DFT results

Task: estimate the PBEsol result for MoPt2Se4Te2 [P-3m1] (remark: doubtful: it includes the strain energy of another functional's geometry).
Answer: ΔHf -0.26 eV/atom

Task: estimate the rVV10 result for V2HfWS8 [Pmm2] (fixed V2TiWS8 cell).
Answer: frequency of the lowest Γ-point optical mode (negative values denote imaginary frequencies) 23.69 cm⁻¹

Task: estimate the PBEsol result for ZrSc7Sb4 [I-42m].
Answer: speed of sound (longitudinal, polycrystalline) 5.052 km s⁻¹, speed of sound (shear waves, polycrystal) 2.806 km s⁻¹ and θD^el 330.0 K

Q: What does HSE06 give for ordered Cd0.25Hg0.5Zn0.25Te0.5S0.5 [Cm]?
A: The orientationally averaged effective hole mass (harmonic average) is 0.179 m₀ and the formation energy referenced to the Cm phases of CdHg2ZnTe4 and CdHg2ZnS4 is 52.63 meV atom⁻¹.

Q: What does HISS give for LiAgO [Cmmm]?
A: The Hill shear modulus is 41.61 GPa, the VRH Young's modulus is 107.4 GPa, the largest normal-mode wavenumber at the simulation cell's Brillouin-zone center is 627.3 cm⁻¹, the Hill-averaged Poisson ratio is 0.290, the speed of sound (longitudinal, polycrystalline) is 4.860 km s⁻¹ and the speed of sound (shear waves, polycrystal) is 2.643 km s⁻¹.

Q: What does PET-OMAD-S (machine-learned potential) give for MnP-type NiSi [Pnma] ((100) biaxial strain, ε = +1%)?
A: The cell volume per atom is 11.9 Å³/atom.
As measured, unstrained NiSi (Pnma) has a volume of 12.09 Å³/atom (diffraction).

Task: estimate the mBJ result for zinc-blende BN (ε_biax = +2.4% in the (110) plane, all other strains zero).
Answer: calculated E_gap 5.62 eV
Measurements on unstrained BN (zinc blende, F-43m) find a band gap of 6.1 eV (indirect).

Q: What does DD-RSH-CAM give for CsK2AsO4 [I-42m] (at p = 5 GPa)?
A: The calculated E_gap is 8.37 eV.

Q: What does SevenNet-l3i5 (machine-learned potential) give for Mg5SSe3Te [R3m]?
A: The frequency of the lowest Γ-point optical mode (negative values denote imaginary frequencies) is 34.46 cm⁻¹.

Task: estimate the SG4 result for Al4NP3 [P-4m2] (remark: doubtful).
Answer: static εr 12.5

Task: estimate the r²SCAN result for FrLuS2 [P63/mmc].
Answer: orientationally averaged effective hole mass (harmonic average) 0.685 m₀

Q: What does PBEsol give for Na2BeGeSe3S [P1] ((001) biaxial strain, ε = -0.75%) (remark: without LO-TO splitting)?
A: The highest optical phonon frequency at Γ is 549 cm⁻¹.

Q: What does r²SCAN give for Ba4N2FI [R-3m] (fixed Ba4N2FBr cell)?
A: The mean nearest-neighbour distance is 2.877 Å and the I-site bond length averaged over the 6 nearest neighbours is 3.568 Å.

Task: estimate the HSE06 result for B2 VRu [Pm-3m].
Answer: cell volume per atom 13.1 Å³/atom
As measured, it has a volume of 13.50 Å³/atom (diffraction).

Q: What does HSE06 give for infinite-layer SrCuO2 [P4/mmm] (+0.8% biaxial strain in the (001) plane)?
A: The frequency of the lowest Γ-point optical mode (negative values denote imaginary frequencies) is 146.9 cm⁻¹.

Task: estimate the PBEsol result for BaTe [Pm-3m] (-0.5% biaxial strain in the (001) plane).
Answer: calculated E_gap 0.56 eV

Q: What does PBEsol give for La3CdAl3Ge2 [P-62m] (remark: doubtful)?
A: The bulk resistivity at room temperature is 101.1 μΩ cm.

Task: estimate the LDA result for NbRu2Ga [Fm-3m] (fixed VRu2Ga cell).
Answer: calculated E_gap 0.00 eV

Q: What does PET-MAD-S 1.6 (machine-learned potential) give for ilmenite-type ZnSnO3 (+1.2% [0001] uniaxial strain) (remark: without LO-TO splitting)?
A: The highest optical phonon frequency at Γ is 627 cm⁻¹.

Task: estimate the PBEsol result for Mg2Sc2Au3Zn [P-4m2].
Answer: frequency of the lowest Γ-point optical mode (negative values denote imaginary frequencies) 40.64 cm⁻¹, phonon-limited basal-plane resistivity at 300 K 17.99 μΩ cm, phonon resistivity ρph parallel to c at T = 300 K 17.68 μΩ cm, λep 0.448 and electron MFP at 300 K 6.512 nm

Task: estimate the rev-vdW-DF2 result for ordered Sn0.4Si0.6 [R3m].
Answer: calculated E_gap 0.00 eV

Q: What does PBEsol give for ordered Si0.5Sn0.5 [Cm] (at p = 3 GPa)?
A: The cell volume per atom is 25.4 Å³/atom.

Q: What does r²SCAN give for Cs2SeI4 [I4/mmm] ((001) biaxial strain, ε = -1.5%)?
A: The a-axis lattice constant is 8.330 Å, the unit cell dimension c is 10.47 Å, the mass density is 3.895 g/cm^3, the mean nearest-neighbour distance is 3.149 Å, the minimum first-shell coordination distance d_min of Cs is 3.942 Å and the longest Cs bond length in the first coordination shell is 3.942 Å.

Q: What does EAM (force field) give for Ni5Al3 [Cmmm] ((100) biaxial strain, ε = +2%) (remark: doubtful: it relaxed to a cell whose proportions differ from the given one's by over 8%)?
A: The E(ε) − E(0) is 1.730 meV atom⁻¹ and the ⟨σ∥⟩ (tension positive) is 0.959 GPa.